{"formula": "orthorhombic SrCaAg", "sg": "Cmcm", "xc": "r²SCAN", "modulus of rigidity (G) [GPa]": 11.9, "Young's modulus E [GPa]": 30.6, "Poisson's coefficient ν": 0.29, "density [g cm⁻³]": 3.82, "B [GPa]": 24.2, "universal anisotropy": 0.39}
{"formula": "tetragonal ScSnTaO6", "sg": "P42nm", "xc": "r²SCAN", "modulus of rigidity (G) [GPa]": 102, "Young's modulus E [GPa]": 263, "Poisson's coefficient ν": 0.29, "density [g cm⁻³]": 6.80, "B [GPa]": 209, "universal anisotropy": 1.5}
{"formula": "tetragonal SrZrPt2", "sg": "P4/mmm", "xc": "r²SCAN", "modulus of rigidity (G) [GPa]": 38.4, "Young's modulus E [GPa]": 102, "Poisson's coefficient ν": 0.32, "density [g cm⁻³]": 10.8, "B [GPa]": 96.0, "universal anisotropy": 0.29}
{"formula": "La5YS6", "sg": "C2/m", "xc": "r²SCAN", "modulus of rigidity (G) [GPa]": 42.2, "Young's modulus E [GPa]": 109, "Poisson's coefficient ν": 0.29, "density [g cm⁻³]": 5.45, "B [GPa]": 86.3, "universal anisotropy": 2.3}
{"formula": "Cu5In2S7", "sg": "C2", "xc": "r²SCAN", "modulus of rigidity (G) [GPa]": 24.0, "Young's modulus E [GPa]": 65.4, "Poisson's coefficient ν": 0.36, "density [g cm⁻³]": 4.71, "B [GPa]": 80.6, "universal anisotropy": 1.3}
{"formula": "cubic europium hexaboride", "sg": "Pm-3m", "xc": "r²SCAN", "modulus of rigidity (G) [GPa]": 116, "Young's modulus E [GPa]": 279, "Poisson's coefficient ν": 0.20, "density [g cm⁻³]": 5.03, "B [GPa]": 157, "universal anisotropy": 1.7, "measured": "density = 4.895 g/cm³, bulk modulus = 157 GPa (single crystal, 298 K, X-ray compression)"}
{"formula": "Y2PtB10", "sg": "Pbam", "xc": "r²SCAN", "modulus of rigidity (G) [GPa]": 115, "Young's modulus E [GPa]": 289, "Poisson's coefficient ν": 0.25, "density [g cm⁻³]": 5.95, "B [GPa]": 197, "universal anisotropy": 1.3}
{"formula": "AlB2-type ScB2", "sg": "P6/mmm", "xc": "r²SCAN", "modulus of rigidity (G) [GPa]": 204, "Young's modulus E [GPa]": 455, "Poisson's coefficient ν": 0.11, "density [g cm⁻³]": 3.67, "B [GPa]": 195, "universal anisotropy": 0.08, "measured": "Young's modulus = 480 GPa (experiment quoted from Levchenko et al.), density = 3.665 g/cm³ (AlB2 type, calculated from lattice constants, X-ray), bulk modulus = 196 GPa (powder, high-pressure X-ray diffraction)"}